LDA gives behierite (BTaO4) a theoretical minimum direct band gap of 3.678 eV. r²SCAN gives ScInN2 (R3m, No. 160) (-0.75% strain applied along the [0001] axis) a theoretical minimum direct band gap of 1.694 eV. B1WC gives chalcopyrite CuTlSe2 (using the CuInSe2 cell parameters) (remark: doubtful: the k-mesh, or the interpolation on it, may be too coarse) a theoretical minimum direct band gap of 0.313 eV. When Cd0.5Zn0.5S0.5Se0.5 (wurtzite, P63mc) is measured, the band gap is 2.45 eV (film, 300 K, optical transmission). HISS+SOC predicts that CdZnSSe (P-6m2, No. 187) has a theoretical minimum direct band gap of 1.811 eV. GW (G₀W₀@r2SCAN) predicts that InAl4PAs4 (R3m, No. 160) (+3% (0001) biaxial strain, out-of-plane dimension fixed) has a theoretical minimum direct band gap of 1.691 eV. B1WC gives ScGaAl2N4 (Cmmm) (-1.5% uniaxial strain along [100]) a theoretical minimum direct band gap of 3.541 eV. HSE predicts that Pb2MgSnTe4 (R3m, No. 160) has a theoretical minimum direct band gap of 0.887 eV and a mh* (harmonic average over directions) of 0.129 mₑ. M08-HX predicts that YIn2ScO6 (P1, No. 1) has a theoretical minimum direct band gap of 7.109 eV. Experimentally, GeS (Pnma) has a smallest direct gap of 1.6 eV (single crystal, room-temperature absorption). r2SCAN+rVV10 gives GeS (R-3m) a theoretical minimum direct band gap of 0.609 eV. GGA-PBEsol predicts that SrLaPSe (R3m, No. 160) (biaxially strained by -0.8% in the (0001) plane) has a theoretical minimum direct band gap of 1.005 eV. HSE gives Cs2CaCd2S4 (C2/m, No. 12) (using the Cs2CaCd2Se4 cell parameters) a theoretical minimum direct band gap of 2.801 eV. HSE predicts that BaNbBiO6 (P312) has a theoretical minimum direct band gap of 2.981 eV, a Voigt–Reuss–Hill shear modulus of 32.39 GPa, an E_Hill of 85.95 GPa, an elastic constant C11 of 182.2 GPa, an elastic constant C12 of 103.6 GPa and an elastic constant C13 of 44.10 GPa. r²SCAN gives SnHfSiGeO7 (P1, No. 1) (-3.6% strain applied along the [001] axis) a theoretical minimum direct band gap of 3.442 eV. DD-r2SCANH+SOC predicts that strontium hexafluoroplumbate (R-3, No. 148) (+4.5% shear, axes [1-100] and [11-20]) has a theoretical minimum direct band gap of 10.20 eV. LDA gives Mg4SSe3 (Pm-3m) (-0.8% uniaxial strain along [110]) a theoretical minimum direct band gap of 1.741 eV. r²SCAN gives Cs6Au4BrCl (I4/mmm, No. 139) a theoretical minimum direct band gap of 2.231 eV. HSE gives Cu2HgSiSe4 (I-42m, No. 121) (biaxially strained by -4.5% in the (001) plane) a theoretical minimum direct band gap of 1.288 eV, a strain-induced change in total energy of 23.86 meV atom⁻¹ and a direction-averaged in-plane stress σip (positive for tension) of -3.868 GPa. DD-RSH-CAM gives Cd4MgSe5 (I-4m2) (on the lattice of Cd4MgS5) a theoretical minimum direct band gap of 2.665 eV. SOGGA predicts that MgHfSiO5 (Cc, No. 9) has a theoretical minimum direct band gap of 4.457 eV. As measured, MgZnO2 (alloy, P63mc) has a band gap of 4.5 eV (film). r²SCAN gives MgZnO2 (C2/c) a theoretical minimum direct band gap of 3.110 eV. GGA-PBEsol gives zinc-blende SiGe (+1.5% (111) biaxial strain, out-of-plane dimension fixed) a theoretical minimum direct band gap of 1.232 eV. HLE17 predicts that Pb2Sn2HgTe5 (Cm, No. 8) has a theoretical minimum direct band gap of 0.768 eV. HSEsol gives B2NP (P3m1, No. 156) (biaxially strained by +3% in the (10-10) plane) a theoretical minimum direct band gap of 1.332 eV, a strain-induced change in total energy of 28.65 meV atom⁻¹ and a direction-averaged in-plane stress σip (positive for tension) of 17.05 GPa. QSGW predicts that Al2CS (P-4m2, No. 115) (at a pressure of 6 GPa) has a theoretical minimum direct band gap of 2.930 eV. DD-RSH-CAM predicts that potassium hydrogen difluoride (R-3m, No. 166) has a theoretical minimum direct band gap of 13.93 eV. HSE predicts that Cs4TlBr5 (I4) (+0.5% biaxial strain in the (001) plane) has a theoretical minimum direct band gap of 4.877 eV. Experiment gives unstrained MgSe (zinc blende, F-43m) a band gap of 4.05 eV (300 K). HSE gives NiAs-type magnesium selenide (P63/mmc, No. 194) (biaxially strained by +1% in the (0001) plane) a theoretical minimum direct band gap of 3.296 eV. rev-vdW-DF2 gives ScInSe3 (P21/m, No. 11) a theoretical minimum direct band gap of 0.896 eV. GLLB-SC predicts that Sc2SbAsO6 (R3m, No. 160) (+1.6% (10-10) biaxial strain, out-of-plane dimension fixed) has a theoretical minimum direct band gap of 6.500 eV. HSE06+D3(BJ) gives CaBi2S4 (R-3m) a theoretical minimum direct band gap of 1.742 eV and a mh* (harmonic average over directions) of 0.492 mₑ. HSE predicts that CsYHgF6 (P312, No. 149) (+2% strain applied along the [0001] axis) has a theoretical minimum direct band gap of 5.431 eV. HSEsol predicts that BeZn2Te3 (P3m1, No. 156) (at a pressure of 2 GPa) has a theoretical minimum direct band gap of 2.893 eV.